DFT results

[DFT (PBE)] Bi4Si3O12 [I-43m]: volume = 13.8 Å³/atom; vs experimental value: Bi4Si3O12 (I-43d): volume 14.28 Å³/atom (diffraction)